Simulation summary

## ordered Cd$_{0.5}$Zn$_{0.5}$Se$_{0.25}$Te$_{0.75}$ [P3m1, No. 156]
DFT-r2SCAN results
cell volume per atom: 30.3 A^3/atom

## YNiC2 [Amm2]
DFT-r2SCAN results
density: 5.875 g cm⁻³
average distance from each atom to its closest neighbor: 1.825 Å
length of lattice vector a: 3.611 Å
b: 4.489 Å
lattice constant c: 5.984 Å
Y-site bond length averaged over the 14 nearest neighbours: 2.782 Å
measured: a = 3.573, b = 4.508, c = 6.035 Å (orthorhombic CeNiC2-type, Amm2 setting, powder XRD, on the paper's own axes)

## SnSe$_2$O$_6$ [P2$_1$/c, No. 14], -2.4% (100) biaxial strain
DFT-PBEsol results
remark: without LO-TO splitting
highest Γ-point phonon frequency: 854 1/cm

## CdZnSe2 [R3m], -1% biaxial strain in the (0001) plane
DFT-r2SCAN results
strain perpendicular to the (0001) plane: 0.744 %

## vanadium pentasulfide [P2$_1$/m, No. 11]
r2SCAN+D3(BJ) results
average V nearest-neighbor distance: 2.032 Å

## KAlSiO4 [I-4]
SOGGA11 results
remark: without LO-TO splitting
highest Γ-point phonon frequency: 1021 1/cm

## Hf2Pd2LiAg [Amm2]
DFT-r2SCAN results
lowest q = 0 optical phonon frequency ν$_{opt}$ (minus sign if imaginary): 28.05 1/cm

## Sc2HfN2 [R-3m]
DFT-PBEsol results
cell volume per atom: 13.9 A^3/atom